DFT results

formula & space group & case & functional & remark & result & experiment \\
\hline
nickel silicide (NiSi) & P63/mmc, No. 194 & wurtzite-type initial configuration & PET-OMat-S (machine-learned potential) & - & volume 15.3 Å³ per atom & NiSi (Pnma): volume = 12.10 Å³/atom (diffraction) \\
ordered Ge0.5Si0.5O2 & C2, No. 5 & C2 chemical order, 75% hetero-pairs & MACE-MPA-0 (machine-learned potential) & - & volume 16.5 Å³ per atom & - \\
bismuth niobium selenide (BiNbSe4) & P2/m, No. 10 & (100) biaxial strain, ε = +1.5% & PBE+D3(BJ) & - & volume 25.3 Å³ per atom & - \\
In3P2Sb & C2221, No. 20 & - & DFT (r2SCAN) & doubtful: it includes the strain energy of another functional's geometry & formation energy -0.29 eV per atom & - \\